Calculated properties

According to DFT-PBEsol, La3Y3InGa2Ge3 [C2] has a mean atomic volume of 25 Å^3/atom.

At the HISS level, PbSi3O8 [P2/m] shows a computed energy band gap of 3.9 eV.

At the DFT-PBEsol level, Ru₄Ni₂Al₅Ga [I4/mmm] shows a K_0 of 201 GPa.

At the DFT (r2SCAN) level, Mg₄ZnO₅ [I4/mmm] (at 6 gigapascals) shows a computed energy band gap of 3.7 eV.

According to DFT (LDA), YAlO₃ [P2₁/m] has a K_0 of 152 GPa. Measurements on YAlO3 (GdFeO3-type perovskite, Pnma) find a bulk modulus of 192 GPa (isothermal, from high-pressure compression).

According to DFT-PBEsol, KBiSe₂ [R3m] (at 3 gigapascals) has a computed energy band gap of 1.1 eV. In the lab, KBiSe2 (R-3m) at ambient pressure shows a band gap of 1.09 eV (powder, diffuse reflectance).

According to HSE12+SOC, Li₂YO₆I [R3̄] (at 4 gigapascals) has a computed minimum direct energy gap of 5.867 eV.

At the hybrid DFT (HSE06) level, RbNaCdO₂ [C2/m] shows a computed energy band gap of 2.5 eV.

At the DFT (LDA) level, RuAs4 [P-1] shows a computed energy band gap of 0.4 eV.

According to hybrid DFT (HSE06), SrLu₂S₂H₄ [I4/mmm] (uniaxial [100] strain of +1%) has a computed energy band gap of 1.2 eV.

According to DFT-PBEsol, TiTaPtAl₅ [P4/mmm] has a formation energy of -0.4 eV atom⁻¹.

According to r2SCAN+D3(BJ), Ta₂NbSnS₈ [Pmm2] (remark: without LO-TO splitting) has an ω_max(Γ) of 395 1/cm.

At the AM05 level, MnIn [P4/mmm] shows a density of states within about 0.2 eV of the Fermi energy of 0.803 states/eV per atom, an average v_F of 3.745 10⁵ m/s, a spin polarization near E_F of -20.19 % and a highest spin magnetic moment among all atomic sites of 2.950 Bohr magnetons.

According to PBEsol+DMFT, MnFe₂Ni₃ [P2/m] has a largest long-lived d-shell local moment in the paramagnetic state of 2.874 Bohr magnetons and a max. d-shell μ_inst of 3.213 Bohr magnetons.

At the DFT (r2SCAN) level, RuGe [Pm3̄m] shows a cell parameter a of 3.010 Å, a crystallographic density D_x of 10.57 g/cm³, a mean NN distance of 2.607 Å and a mean separation ⟨d⟩ between germanium and its 8 closest neighbors of 2.607 Å.

According to hybrid DFT (HSE06), ScSb₃STe₅ [R3m] has a computed energy band gap of 0.7 eV.

At the r2SCAN+D3(BJ) level, LiRhS2 [P-3m1] shows an average electron effective mass of 0.60 m₀.

According to hybrid DFT (HSE06), La₃In₂Ge [P3̄m1] has a mean atomic volume of 29 Å^3/atom.

According to PET-OMat-S (machine-learned potential), Hf3ZrO8 [P2/m] has a lowest ω_opt(Γ) (< 0 if imaginary) of 77.29 1/cm, a mean κ_lat (T = 300 K) of 12.53 W m-1 K-1 and a κ_l,avg (300 K, no isotope scattering) of 12.61 W m-1 K-1.

At the hybrid DFT (HSE06) level, Y2GeO5 [Cmc21] shows a computed minimum direct energy gap of 4.016 eV.

At the DFT (r2SCAN) level, BaCa₃O₄ [Cmmm] shows a mean atomic volume of 16 Å^3/atom.

According to r2SCAN+D4, SrCaNCl [R3̄m] has a mean atomic volume of 21 Å^3/atom.

According to hybrid DFT (HSE06), Sc₂Ni₂Si [Immm] (under biaxial strain of -0.75% in the (001) plane) has a lowest ω_opt(Γ) (< 0 if imaginary) of 164.4 1/cm.

According to DFT-PBEsol, Ce4Mn4SiGe3 [I4mm] has a density of states within about 0.4 eV of the Fermi energy of 2.066 states/eV per atom, a G_Hill of 20.47 GPa, a Young's modulus (Voigt–Reuss–Hill average) of 57.19 GPa, a maximum phonon frequency at Γ (simulation cell) of 357.2 1/cm, an enthalpy of mixing ΔH_mix from the P4/nmm end members CeMnSi and CeMnGe of 0.867 meV atom⁻¹ and a Poisson's ratio from the Hill-averaged bulk and shear moduli of 0.397.